At the PET-MAD-S 1.6+D3(BJ) (machine-learned potential) level, ZrPtS4 (space group P2/m) (+1.5% uniaxial strain along [010]) shows a volume of 20.9 Å^3/atom.

According to r²SCAN, Y2Sc3InSb6 (space group Cm) has a mean density of states in a window of roughly ±0.4 eV centred on E_F of 0.312 states/eV per atom.

According to r²SCAN, rhombohedral Zn3Cd2SeTe4 (space group R3m) (at 0.5 GPa) has a ΔV/V of -1.034 %.

At the PBE+D3(BJ) level, trigonal Pt2ZrSe6 (space group P-3m1) shows a volume of 21.4 Å^3/atom.

According to rev-vdW-DF2, trigonal Sn4C3Ge (space group P3m1) (-3.6% biaxial strain in the (11-20) plane, other dimensions held) has a mean nearest-neighbor separation of 2.206 Å, a distance from carbon to the closest atom in its first coordination shell of 2.157 Å and a longest C bond length in the first coordination shell of 2.209 Å.

Experimentally, RuAl (Pm-3m) has a Poisson's ratio of 0.28 (polycrystal, experimental column of Table 8). According to GGA-PBEsol, B2 ruthenium aluminide has an elastic constant C44 of 136.2 GPa, a VRH Poisson's ratio of 0.279, a longitudinal sound speed in the polycrystalline material of 6.788 km s⁻¹, a S-wave velocity of the polycrystalline material of 3.758 km s⁻¹ and a θ_D^el of 526.8 K.

At the PET-OMAD-S+D3(BJ) (machine-learned potential) level, monoclinic TeSe5 (space group P2) shows a volume of 23.5 Å^3/atom.

According to LDA, a freestanding sheet of Bi2SeTe2 has a calculated lowest direct bandgap of 1.208 eV.

According to PET-OMat-S (machine-learned potential), cubic Al4YLa (space group F-43m) has a volume of 21.5 Å^3/atom.

At the PW91 level, tetragonal ReHfBa2O6 (space group P4/mmm) shows a volume of 14.0 Å^3/atom.

Experiment gives unstrained CdS (P63mc) a static permittivity of 9.5 (298 K). At the GGA-PBE level, zinc blende cadmium sulphide (+3% biaxial strain in the (111) plane) (remark: doubtful) shows a total (electronic + ionic) dielectric constant of 11.3.

According to GGA-PBEsol, a freestanding sheet of IrBr3 (iridium(III) bromide) has a lowest zone-center optical phonon frequency (negative if imaginary) of 76.76 1/cm.